At the DFT (r2SCAN) level, MgZn2SeTe2 [Cm] shows a volume per atom of 28 Å³/atom.
According to PBE+U, Ca₃FeO₄F [#140] has a heat of formation of -3.0 eV atom⁻¹.
At the DFT (r2SCAN) level, ordered Hf₀.₆Zr₀.₄N [#71] (-2% (100) biaxial strain) shows a D(E) averaged from about 0.2 eV below to about 0.2 eV above EF of 0.276 states/eV per atom, a strain energy Es of 16.79 meV/atom and a mean in-plane stress σ∥ (positive = tensile) of -11.84 GPa.
At the DFT (PBE) level, TiSi (titanium monosilicide) [#65] (+3% biaxial (001) strain at constant perpendicular cell length) (remark: without LO-TO splitting) shows a highest Γ-point phonon frequency of 322 cm^-1.
According to DFT (PBE), WCrB₈ [#12] (-1.5% (100) biaxial strain) has a unit-cell parameter a of 7.524 angstrom, a lattice parameter b of 2.881 angstrom, a c of 7.333 angstrom, a D_calc of 6.806 g/cm³, a mean NN distance of 1.826 angstrom and a shortest W–X distance (X in the first shell) of 2.186 angstrom.
Experiment gives InAs0.5Sb0.5 (alloy, zinc blende, F-43m) a band gap of 0.11 eV (film, 5 K, magneto-infrared transmission). According to DFT (PBE), ordered InAs₀.₅Sb₀.₅ [#31] has a calculated band gap Eg of 0.0 eV.
Measurements on unstrained SiC (4H, P63mc) find a hole mass of 1 m_e (300 K). At the DFT (PBEsol) level, 4H-silicon carbide (+3% uniaxial strain parallel to [0001]) shows a harmonic average of the effective mass of holes over crystal directions of 0.674 mₑ.
According to DFT (PBE), K₂SbNbO₆ [#225] has a D_calc of 4.959 g/cm³, a mean NN distance of 2.172 angstrom, a unit-cell parameter a of 8.046 angstrom and an average of the 6 shortest interatomic distances from the Sb site of 2.021 angstrom.